Computed values

compound; symmetry; system; theory; remark; result; measured
Ti2N2ClBr; R3m; -; PBE+D3(BJ); -; computed E_gap 0.67 eV; -
Li3PS2Se2; Fmm2; neutral S-on-Se antisite, 32-atom cell; HSE06@PBE; -; "computed largest E_g near the Fermi energy 3.291 eV; computed E_gap (HOMO-LUMO) 3.291 eV"; -
AgAlTe2; Pm; Pt_Ag defect (site 2 of 4), 1 in 8; PBEsol; -; ΔE_sub -1.26 eV; -
In4NPAs2; R3m; neutral In vacancy (next to 1 N), 32-atom cell, from the pure elements; MACE-MPA-0 (machine-learned potential); -; formation energy E_f 3.63 eV; -
CsSb2Se4; P-1; neutral Se-on-Sb antisite (3-fold site), 28-atom cell, from the pure elements; PET-OMAD-S (machine-learned potential); -; formation energy E_f 1.29 eV; -
CdZn2SeTe2; P3m1; (11-20) surface, 6.4 Å film; PBEsol; -; surface energy per unit area 0.28 J/m^2; -
Al2GaB3N3P3; P-62m; Pb substituting for Al, 1 in 6; PBE+D3(BJ); -; ΔE_sub 4.17 eV; -
PdS2; Pbca; -; PBEsol; -; E_form -0.33 eV/atom; formation enthalpy -78 kJ/mol, or -0.27 eV per atom (give or take 0.044, at 298 K)
ThGaSi; I-4m2; Si_Ga^{0} defect, 30-atom cell; PBEsol; -; electronic density of states near the Fermi level (within about 0.4 eV) 0.662 states/eV per atom; -
ZrO2(1 0 0) surface; Pca2_1; 13.3 Å film; PBE; -; "mean distance to the closest neighbouring atom 2.028 Å; height difference between the highest and lowest nuclei in the film 12.83 Å; separation of the closest pair of atoms 1.992 Å"; -
GaAlN2; Cm; Vac_Ga^{0} defect (site 1 of 3), 36-atom cell, from the pure elements; MACE-MPA-0 (machine-learned potential); -; formation energy E_f 6.40 eV; -
K3CoF6; Fm-3m; -; PBE+U; -; magnetic moment per atom 0.40 μB/atom; -
GaSc3B2N6; Cm; -; PET-OMAD-S+D3(BJ) (machine-learned potential); -; E_form -1.20 eV/atom; -
MoP(10-10) surface; P6_3/mmc; 11.1 Å film; LDA; -; workfunction 5.00 eV; -
rock-salt CaSe(1 1 0) surface; -; 6.2 Å film; MS2; -; electron affinity χ 2.55 eV; CaSe (Fm-3m): electron affinity 2.32 eV (temperature dependence of conductivity and thermionic emission)
Ti4CN; F222; -; GFN1-xTB (tight binding); -; mixing energy relative to Ti2N and Ti2C in the I41/amd structure -12.39 meV atom⁻¹; -
NiPS3; C2/m; -; PBE; -; "computed largest E_g near the Fermi energy 0.459 eV; computed E_gap (HOMO-LUMO) 0.459 eV"; band gap 1.6 eV (monoclinic, approximate)
Bi2Sb4Te9; C2/m; 2D sheet, 1 layer; LDA; doubtful: it includes the strain energy of another functional's geometry; E_form -0.09 eV/atom; -
Zr2SnGeO8; P2/m; -; PBEsol; -; "average distance between Sn and its 6 nearest neighbours 2.073 Å; average distance between Zr and its 6 nearest neighbours 2.085 Å"; -
ScTaFeCo(1 1 0) surface; P4mm; 6.5 Å film; PBE; -; surface energy per unit area 2.00 J/m^2; -
PtPdNi2Ge4; Pm; -; MACE-MPA-0 (machine-learned potential); -; incompressibility 122 GPa; -
AlSb(1 1 0) surface; -; 4.4 Å film; LAK; -; IP 5.31 eV; ionisation energy 5.22 eV ((110) face)
Al4N3F3(1 0 0) surface; C2; 8.2 Å film; PBE; -; electron affinity χ 2.56 eV; -
SiSn; Imm2; -; PET-OMat-S (machine-learned potential); -; volume 29.4 A^3/atom; -